DFT results

With PBEsol, we obtain for HfZr2GeO8 [Amm2] a ρ$_{calc}$ of 7.195 g/cm^3, a mean NN distance of 1.962 angstrom, a length of lattice vector a of 3.580 angstrom, a lattice parameter b of 6.862 angstrom, a c-axis lattice parameter of 10.55 angstrom and an average distance from the Ge site to its 4 nearest neighbors of 1.905 angstrom.
Calculations on Ge$_{2}$SSc$_{2}$Te$_{4}$ [R3m] with rev-vdW-DF2 yield a ρ$_{calc}$ of 5.234 g/cm^3, a mean NN distance of 2.775 angstrom, a length of lattice vector a of 4.019 angstrom, a c-axis lattice parameter of 52.91 angstrom and an average distance from the Sc site to its 6 nearest neighbors of 2.916 angstrom.
With PBEsol, we obtain for HfTaC2 [R-3m] a ρ$_{calc}$ of 13.75 g/cm^3, a mean NN distance of 2.248 angstrom, a length of lattice vector a of 3.195 angstrom, a c-axis lattice parameter of 15.71 angstrom and an average distance from the Ta site to its 6 nearest neighbors of 2.233 angstrom. In the lab, Ta0.5Hf0.5C (alloy, rock salt, Fm-3m) shows a density of 13.6 g/cm³ (X-ray diffraction).
With PBE, we obtain for AuZn2Ga2 [Ccc2] a ρ$_{calc}$ of 8.508 g/cm^3, a mean NN distance of 2.648 angstrom, a length of lattice vector a of 5.196 angstrom, a lattice parameter b of 12.21 angstrom, a c-axis lattice parameter of 5.749 angstrom and an average distance from the Ga site to its 5 nearest neighbors of 2.697 angstrom.
With r2SCAN, we obtain for TiP-type molybdenum monocarbide a ρ$_{calc}$ of 8.605 g/cm^3, a mean NN distance of 2.193 angstrom, a length of lattice vector a of 2.913 angstrom, a c-axis lattice parameter of 11.34 angstrom and an average distance from the C site to its 6 nearest neighbors of 2.200 angstrom. As measured, MoC (P63/mmc) has a = 2.932, c = 10.97 Å (γ', TiAs type, 298 K). As measured, MoC (hexagonal) has a density of 9150 kg/m³.
With PBEsol, we obtain for ZrTaSiGe [Pm] a ρ$_{calc}$ of 9.305 g/cm^3, a mean NN distance of 2.586 angstrom, a length of lattice vector a of 5.184 angstrom, a lattice parameter b of 3.821 angstrom, a c-axis lattice parameter of 6.721 angstrom and a conventional unit cell angle β of 91.27 deg.
Calculations on BaCaTi2O6 [Fm-3m] (+1.2% biaxial strain in the (001) plane) with PBEsol yield a ρ$_{calc}$ of 5.006 g/cm^3, a mean NN distance of 2.127 angstrom, a minimum first-shell distance around Ba of 2.778 angstrom, a longest Ba–X distance (X = first-shell neighbor) of 2.805 angstrom and a lattice strain Δd/d$_{0}$ of the (001) planes of -0.739 %.
With PBEsol, we obtain for wurtzite zinc sulfide (from an initial WZ structure) a ρ$_{calc}$ of 4.203 g/cm^3, a mean NN distance of 2.320 angstrom, a length of lattice vector a of 3.783 angstrom, a c-axis lattice parameter of 6.211 angstrom and a shortest Zn–X distance (X any atom) of 2.320 angstrom. Experimentally, it has a density of 4.09 g/cm³ (wurtzite 2H, X-ray density) and a = 3.81, c = 6.23 Å (wurtzite).
Calculations on W$_{2}$V$_{2}$S$_{7}$Se [Pm, no. 6] with PBE+D3(BJ) yield a ρ$_{calc}$ of 6.209 g/cm^3, a mean NN distance of 2.384 angstrom, a length of lattice vector a of 5.477 angstrom, a lattice parameter b of 3.164 angstrom, a c-axis lattice parameter of 11.93 angstrom and a conventional unit cell angle β of 90.02 deg.
Calculations on MgNi$_{4}$S$_{6}$ [R$\bar{3}$] with PBEsol yield a ρ$_{calc}$ of 4.798 g/cm^3, a mean NN distance of 2.299 angstrom, a length of lattice vector a of 5.816 angstrom, a c-axis lattice parameter of 16.00 angstrom and an average distance from the Ni site to its 6 nearest neighbors of 2.332 angstrom.
With PBEsol, we obtain for ZrMo3Si4 [Pmm2] a ρ$_{calc}$ of 6.688 g/cm^3, a mean NN distance of 2.543 angstrom, a length of lattice vector a of 3.104 angstrom, a lattice parameter b of 7.692 angstrom, a c-axis lattice parameter of 5.111 angstrom and an average distance from the Mo site to its 10 nearest neighbors of 2.737 angstrom.
With PBEsol, we obtain for FeB-type HfSi [Pnma] a ρ$_{calc}$ of 10.28 g/cm^3, a mean NN distance of 2.568 angstrom, a length of lattice vector a of 6.823 angstrom, a lattice parameter b of 3.760 angstrom, a c-axis lattice parameter of 5.202 angstrom and an average distance from the Hf site to its 7 nearest neighbors of 2.733 angstrom. In experiments on HfSi (Pnma), the density is 10.27 g/cm³ (FeB type) and a = 6.889, b = 3.772, c = 5.223 Å (diffraction, on the paper's own axes).